Calculated properties

In experiments on Hf2Ge (I4/mcm), the resistivity is 40 μΩ cm (polycrystal, 293 K, four-probe).
Q: What does the Boltzmann equation for a metal (on r2SCAN's electron-phonon coupling, with PBEsol's spin-orbit correction) give for Hf<sub>2</sub>Ge [I4/mcm, no. 140]?
A: The mean free path of electrons at 300 K is 9.3 nm, the phonon-limited resistivity at 300 K is 24.00 μΩ cm, the resistivity at 300 K of a square wire 8 nm wide in r2SCAN, with any correction for spin-orbit coupling is 21.1 μΩ cm, the Drude lifetime of the electrons at 300 K in r2SCAN, with any correction for spin-orbit coupling is 14.6 fs, the ratio of the highest to the lowest resistivity by direction in r2SCAN, with any correction for spin-orbit coupling is 2.57 and the phonon-limited resistivity at 300 K along the best direction in r2SCAN, with any correction for spin-orbit coupling is 14.22 μΩ cm.

Q: What does phonons alone in PBEsol, at 300 K give for α-titanium aluminium carbide 312?
A: The mean free path of electrons at 300 K is 12.1 nm.

Q: What does the Boltzmann equation for a metal (on r2SCAN's electron-phonon coupling, with PBEsol's spin-orbit correction) give for CsPd<sub>2</sub>Sb [Pmmn, no. 59]?
A: The mean free path of electrons at 300 K is 12.7 nm, the phonon-limited resistivity at 300 K in r2SCAN, with any correction for spin-orbit coupling is 23.14 μΩ cm, the resistivity at 300 K of a square wire 8 nm wide in r2SCAN, with any correction for spin-orbit coupling is 20.4 μΩ cm, the Drude lifetime of the electrons at 300 K in r2SCAN, with any correction for spin-orbit coupling is 16.2 fs, the ratio of the highest to the lowest resistivity by direction in r2SCAN, with any correction for spin-orbit coupling is 82.09 and the phonon-limited resistivity at 300 K along the best direction in r2SCAN, with any correction for spin-orbit coupling is 12.11 μΩ cm.